Heusler Au2ZrIn: theory against experiment

Volume. Calculations give 18.43 Å³/atom with DFT-LDA, 19.34 Å³/atom with HSE06 hybrid DFT, 19.39 Å³/atom with r2SCAN meta-GGA, 18.9 Å³/atom with AM05, 19.22 Å³/atom with HISS, 18.92 Å³/atom with PET-OMAD-S (machine-learned potential), 19.05 Å³/atom with SCAN, 19.97 Å³/atom with SevenNet-l3i5 (machine-learned potential), 19.14 Å³/atom with r²SCAN+rVV10, 19.82 Å³/atom with GGA-PBE, 18.95 Å³/atom with GGA-PBEsol, 19.04 Å³/atom with WC and 21.81 Å³/atom with vdW-DF2. Measurements give 19.05 Å³/atom (diffraction).

Lattice constant a. Calculations give 6.77 Å with r2SCAN meta-GGA and 6.717 Å with GGA-PBEsol. In the lab it is 6.73 Å (diffraction).